DFT results

[DFT (PBEsol)] monoclinic In₄AuPd₂ (space group C2/m): enthalpy of formation = -0.35 eV/atom
[mBEEF] orthorhombic HfYNO₂ (space group I2₁2₁2₁): volume = 12.9 A^3/atom
[DFT-LDA] orthorhombic SnCuSb₂ (space group Cmmm) (remark: doubtful): average Fermi velocity = 9.027 10⁵ m/s
[AM05] trigonal GeSi₁₀C (space group P3m1), (0001)-plane biaxial strain: -2%: volume = 18.0 A^3/atom
[SG4] orthorhombic GaInK₂H₄ (space group Amm2) (remark: doubtful): direction-averaged hole mass mh (harmonic mean) = 0.163 mₑ
[r2SCAN meta-GGA] CaAlSi (space group Imma): volume = 19.3 A^3/atom
[PET-OMat-S (machine-learned potential)] monoclinic TlKRb₂Cl₄ (space group P2/m): bulk modulus B0 = 15 GPa
[r2SCAN meta-GGA] CrTe2 (space group Pa-3): density = 6.721 g/cc, average distance from each atom to its closest neighbor = 2.776 Å, lattice parameter along the a axis = 6.721 Å, average Te-site bond length (4 nearest neighbors) = 2.841 Å
[MACE-MPA-0 (machine-learned potential)] cubic AlZnAgSc (space group F4̄3m): arithmetic mean of the Voigt and Reuss shear moduli = 28.10 GPa, Hill-averaged Young's modulus = 75.88 GPa, elastic stiffness constant C11 = 99.87 GPa, elastic stiffness constant C12 = 76.75 GPa, elastic stiffness constant C44 = 50.17 GPa, Poisson's ratio (Voigt–Reuss–Hill average) = 0.350
[HSE06 hybrid DFT] Li3LuBr6 (space group R3): theoretical band gap = 5.77 eV
[SevenNet-0 (machine-learned potential)] Ti2GeN (space group R-3m): elastic stiffness constant C44 = 46.04 GPa, Poisson's ratio (Voigt–Reuss–Hill average) = 0.359, polycrystalline longitudinal sound velocity = 6.241 km s⁻¹, polycrystalline shear wave velocity = 2.925 km s⁻¹, θD^el = 415.5 K
[DFT-LDA] orthorhombic Ti₆TeSe₃ (space group Amm2) (remark: doubtful: it includes the strain energy of another functional's geometry): energy of mixing ΔE_mix (reference states: Ti₃Te₂ and Ti₃Se₂, both in space group I4/mmm) = 5.976 meV atom⁻¹
[DFT-LDA] Sn8PbSi (space group I-4): elastic stiffness constant C33 = 75.31 GPa, elastic stiffness constant C44 = 35.79 GPa, Poisson's ratio (Voigt–Reuss–Hill average) = 0.249, polycrystalline longitudinal sound velocity = 3.720 km s⁻¹, polycrystalline shear wave velocity = 2.152 km s⁻¹, θD^el = 224.6 K
[HSE12s] orthorhombic TiSc₂S₄ (space group Cmmm), same cell size and shape as Sc₂HfS₄: theoretical band gap = 0.00 eV
[SevenNet-0 (machine-learned potential)] cubic IrKRb₂O₆ (space group Fm3̄m): enthalpy of formation = -0.97 eV/atom
[HLE17] Sb4SeTe5 (space group C2/m): me* = 0.13 mₑ
[OFR2] tetragonal Zn₂TaSb (space group I4̄m2): average DOS within approximately ±0.2 eV of the Fermi level = 0.171 states/eV per atom, average Fermi velocity = 3.677 10⁵ m/s
[DFT-LDA] triclinic BiLi₂RbBrCl₅ (space group P1) (remark: doubtful: it includes the strain energy of another functional's geometry): enthalpy of formation = -1.66 eV/atom
[PET-OMat-S (machine-learned potential)] trigonal ScLuN₂ (space group P3m1): bulk modulus B0 = 184 GPa
[r2SCAN-L] B2 CoFe (space group Pm-3m), -1.2% biaxial strain in the (110) plane: average DOS within approximately ±0.2 eV of the Fermi level = 0.685 states/eV per atom, average Fermi velocity = 4.130 10⁵ m/s, spin polarization near the Fermi level = -57.65 %, maximum local spin moment = 2.831 μ_B, strain energy = 5.367 meV atom⁻¹, average in-plane normal stress (+ tensile, − compressive) = -5.226 GPa [experimental value: unstrained CoFe (Pm-3m): ordered moment = 2.8 μB (for Fe, ordered alloy, approximate, neutron diffraction and magnetization)]
[HISS] tetragonal VTi₂Si₂ (space group P4/mbm), +1% [110] uniaxial strain: average DOS within approximately ±0.2 eV of the Fermi level = 0.321 states/eV per atom, strain energy = 1.259 meV atom⁻¹, applied uniaxial stress (σ > 0 for tension) = 2.818 GPa
[BEEF-vdW] monoclinic PbAl₂HgBr₄ (space group C2/m): volume = 35.9 A^3/atom
[HSE06+BSE] La3LuO6 (space group P3m1) (remark: doubtful): exciton binding energy (lowest direct state) = 0.574 eV, BSE refractive index at 589 nm = 2.171
[DFT-LDA] monoclinic PtSnS₂TeSe (space group C2/m), +2.4% [010] uniaxial strain: theoretical lowest direct bandgap = 0.369 eV
[OFR2] A15 PtNb₃: enthalpy of formation = -0.43 eV/atom
[AM05] FeB-type ZrSi: average DOS within approximately ±0.4 eV of the Fermi level = 0.323 states/eV per atom
[DFT (PBEsol)] ZrSn2O6 (space group P-31m) (remark: without LO-TO splitting): maximum zone-center phonon frequency (no LO-TO splitting) = 697 1/cm
[r2SCAN meta-GGA] orthorhombic Ir₂SrGe₂ (space group Fmmm): volume = 19.0 A^3/atom
[r2SCAN meta-GGA] monoclinic CdMg₂Ba₃O₆ (space group C2): frequency of the highest optical mode at Γ in the computed cell = 627.2 1/cm, energy of mixing ΔE_mix (reference states: BaMgO₂ and BaCdO₂, both in space group P3121) = -0.350 meV atom⁻¹
[r2SCAN meta-GGA] trigonal CdZnSe₂ (space group P3m1), superlattice with 4/4 periodicity: volume = 25.7 A^3/atom
[DFT-LDA] Sc2InYN4 (space group P2/m): θD^el = 675.6 K
[r2SCAN meta-GGA] eta-Mn₃N₂, +3% biaxial strain parallel to (001), zero out-of-plane strain: average DOS within approximately ±0.4 eV of the Fermi level = 0.260 states/eV per atom, frequency of the highest optical mode at Γ in the computed cell = 648.1 1/cm, maximum local spin moment = 3.665 μ_B, strain energy = 18.44 meV atom⁻¹, average in-plane normal stress (+ tensile, − compressive) = 8.820 GPa [experimental value: unstrained Mn3N2 (I4/mmm): ordered moment = 3.4 μB (for Mn, 11 K, neutron powder diffraction)]